formula, symmetry, system, theory, remark, result, experimental value
Al2BAs3, P3m1, -, PBE, -, calculated widest gap near the Fermi level 0.392 eV; calculated gap between filled and empty levels 0.392 eV, -
alpha-gallium fluoride, -, "cadmium dopant on a gallium site, sublattice concentration 1/8", HSE06, -, calculated widest gap near the Fermi level 6.337 eV; calculated gap between filled and empty levels 0.000 eV; net spin moment of the cell 1 μB; largest spin moment on one atom 0.203 μB, undoped GaF3 (R-3c): band gap 9.8 eV
Li5TaO5, C2/m, "niobium dopant on a tantalum site, sublattice concentration 1/6", PBE, -, calculated widest gap near the Fermi level 3.507 eV; calculated gap between filled and empty levels 3.507 eV, -
LiAuS, Fddd, "cadmium dopant on a lithium site, sublattice concentration 1/8", r2SCAN+D4, "doubtful: the moment doesn't fit the electron count, so bands are partly filled on this k-mesh", calculated widest gap near the Fermi level 1.286 eV; calculated gap between filled and empty levels 0.000 eV, -
ordered In0.75Al0.25P0.75As0.25, Pm, "neutral phosphorus-on-arsenic antisite defect, supercell size: 32 atoms", HSE06, -, calculated widest gap near the Fermi level 1.717 eV; calculated gap between filled and empty levels 1.717 eV, -
ZrSnS3Se, P3m1, -, HSE06@PBE, -, calculated widest gap near the Fermi level 1.549 eV; calculated gap between filled and empty levels 1.549 eV, -
Sc3AlN4, R-3m, -, HSE06, -, calculated widest gap near the Fermi level 1.231 eV; calculated gap between filled and empty levels 1.231 eV, -
ordered AgAl0.5Ga0.5Te2, I-4, -, PBE, -, calculated widest gap near the Fermi level 0.595 eV; calculated gap between filled and empty levels 0.595 eV, -
Pb3Se2Te, Immm, "neutral selenium-on-lead antisite defect (site 1 of 2), supercell size: 30 atoms", mBJ, -, calculated widest gap near the Fermi level 0.656 eV; calculated gap between filled and empty levels 0.656 eV, -
MgLiP, P-62m, "tellurium dopant on a phosphorus site (next to 3 Li and 6 Mg), 5.56% Te-doped", PBEsol, -, calculated widest gap near the Fermi level 0.225 eV; calculated gap between filled and empty levels 0.000 eV, "undoped MgLiP (cubic MgAgAs type (C1b, half-Heusler), F-43m): band gap 2.3 eV (powder, 300 K, UV-Vis diffuse reflectance)"
Sc2AlN3, Immm, "mercury dopant on an aluminum site, biaxial ε∥ = -1.5% in (001) ({110} in cubic indices), 1/5 substitution", AM05, "doubtful: the moment doesn't fit the electron count, so bands are partly filled on this k-mesh", calculated widest gap near the Fermi level 0.315 eV; calculated gap between filled and empty levels 0.000 eV, -
MoPO5, P4/n, "neutral missing molybdenum atom, supercell size: 28 atoms", HSE06@PBE, -, calculated widest gap near the Fermi level 3.004 eV; calculated gap between filled and empty levels 3.004 eV; net spin moment of the cell 2 μB; largest spin moment on one atom 1.050 μB, -
ordered In0.5Ga0.5S0.25Se0.75, P3m1, "neutral missing selenium atom (site 3 of 3), supercell size: 32 atoms", rev-vdW-DF2, -, calculated widest gap near the Fermi level 0.226 eV; calculated gap between filled and empty levels 0.173 eV, -
BC2N, Pmm2, -, HSE06@PBE, -, calculated widest gap near the Fermi level 2.826 eV; calculated gap between filled and empty levels 2.826 eV, BC2N (phase not stated): band gap 2.0 eV
Mg3Pb3S5Se, P3m1, -, vdW-DF2, -, calculated widest gap near the Fermi level 0.792 eV; calculated gap between filled and empty levels 0.792 eV, -
InGa2N3, P3m1, -, PBE0@PBE, -, calculated widest gap near the Fermi level 2.075 eV; calculated gap between filled and empty levels 2.075 eV, -
MgZn5O6, P31m, -, PBE0@PBE, -, calculated widest gap near the Fermi level 3.605 eV; calculated gap between filled and empty levels 3.605 eV, -
Ga2AlN3, P3m1, "neutral N vacancy (site 2 of 6), 48-atom cell", PBEsol, -, calculated widest gap near the Fermi level 2.270 eV; calculated gap between filled and empty levels 0.000 eV, "Ga2AlN3 (alloy, P63mc): band gap 4.09 eV (film, photoluminescence peak)"
PtPdSe2S2, P-1, -, HSE06@PBE, -, calculated widest gap near the Fermi level 1.051 eV; calculated gap between filled and empty levels 1.051 eV, -
ordered W0.5Mo0.5S1.25Se0.75, P3m1, -, PBE0@PBE, -, calculated widest gap near the Fermi level 1.769 eV; calculated gap between filled and empty levels 1.769 eV, -
LaBiAl2O6, I-42m, "neutral Al vacancy, 40-atom cell", PBE+D3(BJ), -, calculated widest gap near the Fermi level 2.836 eV; calculated gap between filled and empty levels 0.000 eV, -
In3P2As, I-4m2, "neutral missing arsenic atom, supercell size: 30 atoms", HSE06, -, calculated widest gap near the Fermi level 0.284 eV; calculated gap between filled and empty levels 0.000 eV; net spin moment of the cell 1 μB; largest spin moment on one atom 0.055 μB, -
ordered In0.5Ga0.25Al0.25P, P3m1, -, HSE03, -, calculated widest gap near the Fermi level 1.273 eV; calculated gap between filled and empty levels 1.273 eV, "In0.5Ga0.25Al0.25P (alloy, F-43m): band gap 2.25 eV (disordered alloy, at direct-indirect crossover composition)"
potassium hexachlorostannate, P21/c, "cesium dopant on a potassium site, sublattice concentration 1/8", HSE06@PBE, -, calculated widest gap near the Fermi level 4.152 eV; calculated gap between filled and empty levels 4.152 eV, -
tetragonal lithium indium oxide, -, "zinc dopant on a lithium site, 25% Zn-doped", PBEsol, -, calculated widest gap near the Fermi level 1.005 eV; calculated gap between filled and empty levels 0.000 eV, "LiInO2 (I41/amd): optical gap 4.0 eV (from a Tauc plot, at an unstated temperature, by diffuse reflectance, on a powder)"
NaSr2O6Cl, Fm-3m, -, PBEsol, -, calculated widest gap near the Fermi level 2.067 eV; calculated gap between filled and empty levels 1.123 eV, -
LN-type zinc metastannate, -, -, PBEsol, -, calculated widest gap near the Fermi level 1.201 eV; calculated gap between filled and empty levels 1.201 eV, band gap 3.4 eV
tungsten sulfoselenide, P-6m2, -, HSE06@PBE, -, calculated widest gap near the Fermi level 1.028 eV; calculated gap between filled and empty levels 1.028 eV, "WSeS (P3m1): optical gap 1.9 eV (film, 1 layer, 0 K, photoluminescence)"
In7P5As2, Cm, "neutral arsenic-on-indium antisite defect (site 4 of 4), supercell size: 28 atoms", PBE0@PBE, -, calculated widest gap near the Fermi level 0.970 eV; calculated gap between filled and empty levels 0.970 eV, -
Sb2Se2Te, R3m, -, r2SCAN+rVV10, -, calculated widest gap near the Fermi level 0.366 eV; calculated gap between filled and empty levels 0.366 eV, -
ordered ZnS0.8Te0.2, Cm, -, HSE06@PBE, -, calculated widest gap near the Fermi level 1.048 eV; calculated gap between filled and empty levels 1.048 eV, -
CdCl2-type nickel iodide, -, "neutral lithium interstitial, supercell size: 24 atoms", r2SCAN+rVV10, -, calculated widest gap near the Fermi level 1.004 eV; calculated gap between filled and empty levels 0.000 eV, undoped NiI2 (R-3m): optical gap 1.25 eV